Ba2CaB6O12 (R-3): theory against experiment

Lattice constant a
- calculated, HSE06: 7.168 Å
- expt.: 7.165 Å (diffraction structure determination)

Lattice constant c
- calculated, HSE06: 18 Å
- expt.: 17.68 Å (diffraction)

Band gap
- calculated, GW (G0W0 from r2SCAN): 8.17 eV
- calculated, DD-RSH-CAM: 9.21 eV
- calculated, mBJ: 7.58 eV
- calculated, PBEsol: 5.01 eV
- calculated, WC: 5.00 eV
- calculated, r2SCANh: 6.45 eV
- calculated, r²SCAN: 5.71 eV
- calculated, mBEEF: 5.85 eV
- calculated, HSE06: 6.83 eV
- calculated, vdW-DF-cx: 5.16 eV
- calculated, r2SCAN+rVV10: 5.75 eV
- expt.: 6.97 eV (optical gap, single crystal, UV transmission cutoff)